First-principles data

KBaSb (potassium barium antimonide) in P63/mmc / vdW-DF3-opt2 / formation energy from the elements: -0.9 eV atom⁻¹
La3ZrAs5 (lanthanum zirconium arsenide) in P63/mcm / PBE / volume: 24 Å³/atom
KSnSb (potassium tin antimonide) in P63mc / HSE06 / theoretical energy gap: 0.8 eV; vs lab value: optical gap 0.54 eV (from a Tauc plot for an indirect gap, at an unstated temperature, by diffuse reflectance)
FePdF6 in P4/mmm / r2SCAN+U / formation energy from the elements: -2.0 eV atom⁻¹
scheelite HfGeO4 / evGW0 from PBE / minimum direct band gap (evGW0): 6.89 eV
GdTa2BeB5 (gadolinium tantalum beryllium boride) in P63/mmc / r2SCAN / shear modulus μ: 222 GPa / elastic modulus: 507 GPa
CdGa2S4 (cadmium gallium sulfide) in P-3m1 / r2SCAN / theoretical density: 4.06 g/cm^3 / formation energy ΔE_cp relative to the most competing phases: 78 meV/atom / cohesive energy (E_coh): 3.42 eV atom⁻¹; vs lab value: CdGa2S4 (defect chalcopyrite, I-4): density 4.03 g/cm³
(ClO2)ClO4 in P1 / diffusion Monte Carlo on cohesion (with LDA's fixed nodes) / E_coh (DMC): 2.01 eV atom⁻¹
Ra2LaReO6 (radium lanthanum rhenium oxide) in Fm-3m / HSE06 / formation energy from the elements: -2.6 eV atom⁻¹
MgZr5V4F30 (magnesium zirconium vanadium fluoride) in R-3 / r2SCAN+U / volume: 16 Å³/atom
GeAs in C2/m / r2SCAN / B_0: 25 GPa
YAgS2 (yttrium silver sulfide) in R-3m / HSE06, on the structure from r2SCAN+rVV10 / optical dielectric constant ε_∞ calculated with HSE06: 6.46
HfNi2CdSb2 (hafnium nickel cadmium antimonide) in R3m / PBEsol / theoretical density: 9.59 g/cm^3 / density of states at the Fermi level: 0.21 per eV per atom
YCo3B2 in P6/mmm, no spin / r2SCAN / B_0: 221 GPa
La6AsTe2 in P-62m / PBE / formation energy from the elements: -1.0 eV atom⁻¹
Ba2RuH6 in Fm-3m / PBE / magnetic moment: 0.0 Bohr magnetons per atom
Gd2AlGe2 (gadolinium aluminum germanide) in Immm / r2SCAN / formation energy from the elements: -0.8 eV atom⁻¹
RaBa2Po3O9 in P-3m1 / HSE06 / theoretical density: 8.18 g/cm^3 / formation energy ΔE_cp relative to the most competing phases: 25 meV/atom
Li2O in P21/m / a learned potential, on a structure that the potential relaxed and DFT didn't / equilibrium volume V_0 from ML force field relaxation only (no DFT relaxation): 7.89 Å³/atom / MLFF formation energy E_form of the MLFF-optimised structure without DFT re-optimisation: -2.017 eV atom⁻¹ / MLIP energy above competing phases (MLIP-relaxed structure, no DFT relaxation): 74 meV/atom; vs lab value: Li2O (Fm-3m): volume 8.22 Å³/atom (diffraction); Li2O (fluorite type, Fm-3m): formation enthalpy -142.4 kcal/mol (298 K)
NiO (nickel oxide) in Fm-3m / PBE+U / maximum local magnetic moment: 1.69 μ_B / magnetisation μ_0M: 0.00 T / energy advantage of parallel spin alignment over the best alternative arrangement: -84 meV per magnetic atom; vs lab value: ordered moment 1.8 μB (for Ni, neutron diffraction)
CsTlO2 (cesium thallium oxide) in P63/mmc / r2SCAN / theoretical energy gap: 1.3 eV
Rb2ZrS3 in Cmcm / PBE / volume: 32 Å³/atom
LiCuMnSe2 in I-4 / r2SCAN / maximum local magnetic moment: 4.18 μ_B / magnetisation μ_0M: 0.00 T / energy advantage of parallel spin alignment over the best alternative arrangement: -97 meV per magnetic atom
NaNiRuO4 in Pm / r2SCAN+U / magnetic moment: 0.0 Bohr magnetons per atom
Ti2NiP2 (titanium nickel phosphide) in Pnma / r2SCAN / volume: 14 Å³/atom
LaCl in R-3m / r2SCAN / magnetic moment: 0.5 Bohr magnetons per atom
KBaNbO4 (potassium barium niobium oxide) in C2/m / HSE06 / theoretical smallest direct band-gap energy E_g,dir: 5.96 eV
NaMoO3 (sodium molybdenum oxide) in Pm-3m / r2SCAN / volume: 12 Å³/atom
FeNbV2O8 in Imm2, double counting: following, kelvin: 600 / PBEsol+DMFT at 600 K, paramagnetic / E_g (DMFT, paramagnetic): 0.3 eV / maximum single-axis long-lived local moment of the paramagnetic phase from DMFT: 4.6 μ_B / largest single-axis instantaneous local moment from dynamical mean-field theory: 4.67 μ_B
β-As2Te3 in R-3m / r2SCAN+D4 / theoretical density: 6.20 g/cm^3; vs lab value: As2Te3 (C2/m): density 6 g/cm³ (300 K)
zircon-type NpSiO4 / PBE / theoretical smallest direct band-gap energy E_g,dir: 0.26 eV
AuTaCl7 (gold tantalum chloride) in C2, without spin polarization / r2SCAN+D4 / formation energy from the elements: -1.2 eV atom⁻¹